DFT results

| Compound | Symmetry | observed | Method | Volume [Å^3/atom] |
|---|---|---|---|---|
| Li2MgTi3O8 | P63mc | - | r2SCAN | 10.3 |
| La2AlN3 | C2/c | - | r2SCAN | 15.3 |
| Mg2RhCu3 | P63/mmc | - | r2SCAN | 14.4 |
| LiCa3AlAs2S2 | P2/m | - | r²SCAN+rVV10 | 21.7 |
| Hf7TeO16 | Pc | - | r2SCAN | 11.8 |
| ordered Hf1.5Zr1.5Mo2N3S4Br3 | P3 | - | r2SCAN | 19.8 |
| Ni5ZnGe3 | P63/mcm | - | r2SCAN | 11.9 |
| YAgTe2 | P-421m | - | r²SCANh | 29.9 |
| HgHf2GeTe2 | P63/mmc | - | r²SCAN+rVV10 | 26.4 |
| Sr5Ga2Ge | I4/mcm | - | r2SCAN | 34.1 |
| Rb2Ba4Nb11O22 | I4/mmm | - | r2SCAN | 14.0 |
| PdSnF8 | P-1 | - | r²SCAN+rVV10 | 12.8 |
| CaRhO3 | C2/m | - | r2SCAN | 13.7 |
| NiAlCrO4 | Imma | - | r²SCAN+U | 9.8 |
| Mn3SnN antiperovskite | - | - | r2SCAN | 13.7 |
| HgZnIn4Se8 | F-43m | - | r²SCAN+rVV10 | 25.6 |
| Ni20As17Te8 | P-3m1 | - | r2SCAN | 17.2 |
| Sc2GeO5 | Cmcm | Sc2GeO5 (C2/c): volume 12.69 Å³/atom (diffraction) | r2SCAN | 12.1 |
| AlGeAsO6 | Pmn21 | - | r2SCAN | 9.2 |
| TaZn2Ga | I4/mmm | - | r2SCAN | 15.5 |
| SrPbIn2Ge8N14 | P3 | - | r2SCAN | 12.8 |
| Sc9Co3Ga4 | Pm-3m | - | r2SCAN | 18.4 |
| LiZr3Al2N | Fd-3m | - | r2SCAN | 16.5 |
| SiO2 | P-62c | SiO2 (P3221): volume 12.58 Å³/atom (298 K, diffraction) | r2SCAN | 18.8 |